DFT (r2SCAN) predicts that PbCu₂O₂ (C2/c) has a mean atomic volume of 15.0 Å³ per atom. Experimentally, it has a volume of 15.08 Å³/atom (diffraction). hybrid DFT (HSE06) predicts that CaTi₂O₅ (Pmmn) has an n-type Fermi surface complexity factor Nv*K* from HSE06 of 1.9, a HSE06 electron effective mass along the lightest direction of 0.78 m_0, a HSE06 electron effective mass along the heaviest direction of 13.55 m_0, a minimum vertical separation between the two lowest conduction bands near the CBM (HSE06) of 0.41 eV, an assured n-type complexity factor calculated with the HSE06 hybrid functional of 1.7 and an assured m*_DOS,e (HSE06) of 1.70 m_0. DFT (r2SCAN) gives HfZr₂N (C222₁) a rigidity modulus of 73 GPa and a Young modulus of 187 GPa. DFT (r2SCAN) predicts that a (2 0 1)-oriented surface of Nb₅In (C2/m) has an E_surf of 2.04 J/m2.